According to DFT (r2SCAN), HgIn4Bi4Se in #160 has a density ρ of 7.082 g/cm3, an average distance from each atom to its closest neighbor of 2.839 Å, a unit-cell parameter a of 4.734 Å, a c-axis length of 57.08 Å and an avg. NN distance at the Bi site (4 neighbors) of 2.906 Å.
At the DFT-PBEsol level, KSbS2 in #15 shows a heat of formation of -0.76 eV atom⁻¹.
At the PET-OMAD-S (machine-learned potential) level, Be2Sn2PAs3 in #5 (+3% biaxial strain in the (001) plane, other dimensions held) shows an E_strain of 17.50 meV atom⁻¹ and a mean in-plane stress (negative in compression) of 4.129 GPa.
According to AM05, In4NAs3 in #156 (at 6 GPa) has a density of electronic states g(E) within roughly 0.2 eV on either side of the Fermi level of 0.094 states/eV per atom.
According to DFT-PBEsol, RbMg3ZnPAs2 in #25 (on the lattice of CsMg3ZnPAs2) (remark: without LO-TO splitting) has a top zone-centre optical mode of 319 cm-1.
According to PBEsol+SOC, WCo2 in #71 has a density of electronic states g(E) within roughly 0.2 eV on either side of the Fermi level of 1.297 states/eV per atom, a highest spin moment of any atom of 0.437 Bohr magnetons and a highest atom-resolved orbital moment m_L in absolute value of 0.049 Bohr magnetons.
According to DFT-PBEsol, SrCa2PbTeSe3 in #6 has an ε_∞ (isotropic average) of 7.453 and a long-wavelength index of refraction (isotropic average) of 2.730.
At the DFT-PBEsol level, TlInCl3 in R3 shows a calculated min. direct gap of 2.172 eV.
At the SCAN level, BAl2N3 in #36 shows a calculated energy gap of 5.35 eV.
According to EAM (force field), TiAu3 in #123 has a polycrystalline shear modulus in the Voigt-Reuss-Hill approximation of 25.47 GPa, a Young's modulus (Voigt–Reuss–Hill average) of 72.05 GPa, an elastic constant C11 of 186.6 GPa, an elastic constant C12 of 102.1 GPa, an elastic constant C13 of 132.5 GPa and an elastic constant C33 of 159.9 GPa.
According to HISS, Rh2In3 in #164 (-0.8% uniaxial strain along [0001]) has an average volume per atom of 18.8 Å^3/atom.
According to MS2, Ca2ZnNi2 in #71 (+1.6% biaxial strain in the (100) plane) has a density of electronic states g(E) within roughly 0.2 eV on either side of the Fermi level of 0.500 states/eV per atom.
At the SOGGA level, ZnVO3 in #63 shows an average volume per atom of 13.8 Å^3/atom.
Experiment gives Al2O3 (C2/m) a = 11.795, b = 2.91, c = 5.621 Å (powder, diffraction structure refinement, on the paper's own axes). Experiment gives unstrained Al2O3 (θ, C2/m) a density of 3600 kg/m³ (approximate value). According to DFT (r2SCAN), theta-aluminium oxide (-2% biaxial strain in the (001) plane) has a unit-cell parameter a of 11.57 Å, a unit-cell edge length b of 2.851 Å, a c-axis length of 5.681 Å, a density ρ of 3.723 g/cm3, an average distance from each atom to its closest neighbor of 1.773 Å and a shortest Al–neighbor distance in the first coordination shell of 1.739 Å.
At the PET-OMat-S (machine-learned potential) level, In2AlN2Sb in #156 shows a lowest ω_opt(Γ) (< 0 if imaginary) of 16.68 cm-1.
At the DFT-PBEsol level, HgGaAlTe3Se in #1 shows a bulk modulus of 31 GPa.